Computed values

Rh-Co compound RhCo [R-3m], (11-20) surface, 7.9 Å thick film | AM05 | density of states within about 0.2 eV of the Fermi level 1.566 states/eV per atom | spin polarisation near the Fermi level -24.84 % | largest spin moment on one atom 1.990 μB
S1 Se1 Zr1 [P3m1], free-standing 2D crystal, 3-layer slab | r2SCAN+D3(BJ) (remark: doubtful) | electron affinity 5.14 eV
Au-Al compound Au2Al, (110) thin film, ~9 Å thick, outermost Al replaced by Hf | DFT (LDA) | mean distance to the nearest neighbour 2.707 Å | height between the outermost atoms 7.176 Å | distance from a replaced site to the nearest atom of the rest of the film 2.748 Å
Ga2NP [Pmn21], (100) surface, 5.2 Å film | MACE-MPA-0+D3(BJ) (machine-learned potential) | surface energy 0.90 J/m²
half-Heusler LiZnP, neutral Li-on-Zn antisite (Li_Zn), 24 atoms/cell | PBE+D3 | calculated widest gap near the Fermi level 1.332 eV | calculated gap between filled and empty levels 0.000 eV [observed: undoped LiZnP (F-43m): band gap = 2.12 eV (95 K)]
chalcopyrite AgInSe2 [I-42d] | PET-OMAD-S+D3(BJ) (machine-learned potential) | volume 26.4 Å³ per atom [observed: volume = 27.27 Å³/atom (diffraction)]
thorium gallium silicide (ThGaSi) [I-4m2], (100) surface, 8.3 Å thick film | DFT-r2SCAN | density of states within about 0.2 eV of the Fermi level 0.574 states/eV per atom
C [Fmmm] | optB88-vdW | volume 8.9 Å³ per atom [observed: volume = 8.74 Å³/atom (diffraction)]
bismuth antimonide (BiSb3) [Fm-3m] | PET-OMat-S (machine-learned potential) | bulk modulus 56 GPa
RbKCd2Cl6 [P4/mmm] | DFT-PBE | density 3.216 g/cm³ | mean distance to the nearest neighbour 2.843 Å | mean distance from Rb to its 12 nearest neighbours 3.727 Å | mean distance from K to its 12 nearest neighbours 3.705 Å
Bi1 Sb1 Te3, substitutional Cd impurity at the Sb site (Cd_Sb) in a sheet, on 1 of 4 sublattice sites | DFT-PBEsol | lattice constant a 4.264 Å | lattice constant b 7.383 Å | height between the outermost atoms 7.445 Å | mean distance from the doped site to its 6 nearest neighbours 3.048 Å | change in area per atom -0.808 %
calcium titanium niobium oxide (Ca2TiNbO6) [P4/mmm] | DFT-PBE | density of states within about 0.4 eV of the Fermi level 0.202 states/eV per atom
Al2 As1 In1 P2 [Imm2], (100) surface, 8.0 Å thick film | DFT-PBEsol | ionization potential 5.44 eV
ordered Al0.75In0.25N [P-43m] | PET-OMat-S (machine-learned potential) | shear modulus (Hill average) 101.3 GPa | Young's modulus (Hill average) 254.0 GPa | highest zone-centre vibration of the computed cell 673.0 cm⁻¹ | energy of mixing from InN and AlN in the F-43m structure 58.62 meV/atom | Poisson's ratio (Hill average) 0.254 | Vickers hardness (empirical estimate) 15.29 GPa
Ca1 Ge1 Si1 [R3m] | DFT-PBEsol | density of states within about 0.2 eV of the Fermi level 0.234 states/eV per atom | mean Fermi velocity 4.255 10⁵ m/s | shear modulus (Hill average) 44.62 GPa | Young's modulus (Hill average) 107.4 GPa | elastic constant C11 122.2 GPa | elastic constant C12 35.12 GPa
gallium oxide (Ga2O3), (100) thin film, film thickness ~12 Å | AM05 | ionization potential 7.07 eV
zinc-blende Sn0.5Si0.5, substitutional As impurity at the Sn site (As_Sn), on 1 of 16 sublattice sites | DFT (LDA) | calculated gap between filled and empty levels 0.000 eV
B2 MgLu [Pm-3m], neutral Lu vacancy, 32-atom cell | DFT-r2SCAN | mean outward shift of the defect site's first shell of neighbours -0.141 Å | largest shift of a host atom 0.141 Å
rutile VO2 | DFT-r2SCAN | formation energy -2.67 eV per atom [observed: formation enthalpy = -713 kJ/mol (tetragonal)]
C1 Ge3 Si8 [Pm] | DFT-PBEsol | density 3.518 g/cm³ | mean distance to the nearest neighbour 2.231 Å | lattice constant a 7.706 Å | lattice constant b 3.420 Å | lattice constant c 8.439 Å | β of the conventional cell 105.2 °
titanium molybdenum nitride (TiMo3N2) [Imm2], (010) surface, 8.4 Å thick film | DFT-r2SCAN | density of states within about 0.2 eV of the Fermi level 0.538 states/eV per atom
ordered In0.75Ga0.25N [P-43m] | PET-MAD-S 1.6 (machine-learned potential) | highest zone-centre vibration of the computed cell 615.8 cm⁻¹ | energy of mixing from GaN and InN in the F-43m structure 31.50 meV/atom
Al1 Cl4 Cr3 O4, neutral Cr monovacancy (V_Cr) (6-fold site) in a sheet, vs. pure elements, 24 atoms/cell | DFT-PBE (remark: doubtful: it includes the strain energy of another functional's geometry) | formation energy 4.66 eV
ordered In0.4Ga0.4Al0.2As [R3m], (11-20) surface, 8.4 Å thick film | DFT-PBE | calculated band gap 1.05 eV